First-principles data

Task: estimate the PET-OMAD-S (machine-learned potential) result for the (100) surface of TiTaGe2Si2 in C2 (8.5 Å slab).
Answer: E_surf 1.82 J m⁻²

Q: What does PW91 give for neutral tungsten on the tantalum site (site 2 of 2) in Ta2WC3 in P2_1/m (cell size N_atoms = 24)?
A: The N(E) within ~0.4 eV of E_F is 0.400 states/eV per atom.

Q: What does PET-OMAD-S (machine-learned potential) give for the (11-20) surface of ilmenite CdSnO3 in R-3 (11.0 Å film)?
A: The E_surf is 1.18 J m⁻².

Q: What does PBEsol give for the (100) surface of MgAg3 in I4/mmm (10.2 Å film)?
A: The work function is 4.05 eV.

Q: What does HSE06@PBE give for HfSnS4 in P2_1?
A: The calculated E_gap is 1.54 eV.

Q: What does SCAN give for the neutral oxygen vacancy (site 8 of 8) in HfTi2VO8 in Pm (cell size N_atoms = 24)?
A: The total magnetization of the cell is 2 μB and the highest spin magnetic moment among all atomic sites is 0.966 μB.

Task: estimate the PBE0@PBE result for the (110) surface of BN in F-43m (6.4 Å slab).
Answer: electron affinity 3.47 eV
When BN (cubic, F-43m) is measured, the electron affinity is -0.3 eV.

Task: estimate the HSEsol result for a carbon dopant on a germanium site (site 2 of 3) in ordered Sn0.2Si0.3Ge0.5 in C2 (doped with 10% carbon).
Answer: calculated width of the largest electronic gap close to E_F 0.662 eV and calculated electronic gap between occupied and empty levels 0.662 eV

Q: What does MACE-MPA-0+D3(BJ) (machine-learned potential) give for a two-dimensional crystal of HfZrN2Cl2 in R3m (3 ML)?
A: The energy of cleavage is 0.34 J m⁻².

Task: estimate the LDA result for CaMg7O2F12 in Pm (remark: doubtful: the cell isn't fully relaxed).
Answer: Mg4OF6–Ca4OF6 mixing energy (P42/nmc endmembers as reference) 16.00 meV/atom

Task: estimate the HSE06@PBE result for NaYO2 in R-3m.
Answer: calculated E_gap 5.88 eV

Q: What does PBE give for neutral phosphorus on the sulfur site (site 3 of 4) in KCrP2S7 in C2 (cell size N_atoms = 33)?
A: The maximum change in position of a host atom is 0.223 Å.

Q: What does PBEsol give for BeGeAs2 in R3m?
A: The N(E) within ~0.2 eV of E_F is 0.049 states/eV per atom.

Task: estimate the PET-OMAD-S (machine-learned potential) result for HgSn3 in P63/mmc.
Answer: atomic volume 25.5 Å³ per atom

Task: estimate the AM05 result for TiVSi4 in Amm2 (remark: doubtful: it includes the strain energy of another functional's geometry).
Answer: formation energy from the elements -0.56 eV atom⁻¹

Task: estimate the HSE06@PBE result for the (11-20) surface of GaAl2Sb3 in P3m1 (8.8 Å slab).
Answer: calculated smallest direct gap 1.693 eV

Task: estimate the MS2 result for TiMo in Cmmm (remark: doubtful: it includes the strain energy of another functional's geometry).
Answer: formation energy from the elements -0.05 eV atom⁻¹

Task: estimate the r²SCAN result for a two-dimensional crystal of GeSb2Se4 (remark: doubtful).
Answer: electron affinity 4.66 eV

Q: What does PBE+U give for a neutral Bi vacancy (site 2 of 2) in ScBi2FeO6 in R3 (30-atom cell) (remark: not the ground state; doubtful: the cell may not be fully relaxed)?
A: The total magnetization of the cell is 12.01 μB and the highest spin magnetic moment among all atomic sites is 4.338 μB.

Task: estimate the AM05 result for Li3N-type Na3N.
Answer: atomic volume 20.6 Å³ per atom
As measured, Na3N (Pm-3m) has a volume of 26.37 Å³/atom (293 K, diffraction).

Task: estimate the revPBE result for the (010) surface of MoP2 in Cmc21 (5.6 Å film).
Answer: N(E) within ~0.2 eV of E_F 0.580 states/eV per atom

Task: estimate the LDA result for the neutral nitrogen vacancy in rock-salt YN in Fm-3m (Y-rich limit, 32-atom supercell) (remark: doubtful: it includes the strain energy of another functional's geometry).
Answer: defect formation enthalpy ΔH_f -0.32 eV

Q: What does PET-MAD-S 1.6 (machine-learned potential) give for neutral selenium on the sulfur site (site 1 of 3) in ordered CdS0.75Se0.25 in P3m1 (32-atom supercell, elemental reference states)?
A: The defect formation enthalpy ΔH_f is 0.16 eV.

Task: estimate the PBE result for a (110)-oriented slab of Mn2PdNi (slab thickness of about 8 Å, indexed in the ordered cell, Mn atoms nearest the surface replaced with Co).
Answer: N(E) within ~0.2 eV of E_F 1.034 states/eV per atom, spin polarization near the Fermi level -69.20 % and highest spin magnetic moment among all atomic sites 3.533 μB